| Formula | Space group | Case | Method | Result | experimental value |
|---|---|---|---|---|---|
| BeSiP2 | I-42d | - | HSE06 | theoretical least direct gap 1.85 eV; density 2.48 g/cm³; energy above competing phases -148 meV/atom | - |
| FeBe4Si | F-43m | - | r²SCAN | theoretical least direct gap 0.97 eV | - |
| Sr2PuRuO6 | I4/m | - | HSE06 | theoretical least direct gap 1.64 eV | - |
| wolframite-type gallium orthotantalate | - | - | HSE06 | theoretical least direct gap 5.38 eV | - |
| uranyl dichloride (UO2Cl2) | I4/mmm | - | HSE06 | theoretical least direct gap 3.03 eV | - |
| Cs2PdI4 | P4/mmm | - | HSE06 | theoretical least direct gap 2.27 eV; theoretical band gap with spin-orbit coupling 1.78 eV | - |
| Li2WO4 | C2/c | - | HSE06 | theoretical least direct gap 6.60 eV | - |
| potassium trifluoroberyllate (KBeF3) | Pbcm | - | HSE06 | theoretical least direct gap 9.73 eV | - |
| SrRhH7 | R3m | no spin | r²SCAN | theoretical least direct gap 3.87 eV | - |
| silver tetrachlorogallate (AgGaCl4) | P-42c | - | HSE06 | theoretical least direct gap 4.78 eV | - |
| LuBiTa2O8 | I-4 | - | HSE06 | theoretical least direct gap 4.86 eV | - |
| orthorhombic lanthanum gallium oxide | - | - | HSE06 | theoretical least direct gap 5.51 eV | band gap = 4.4 eV |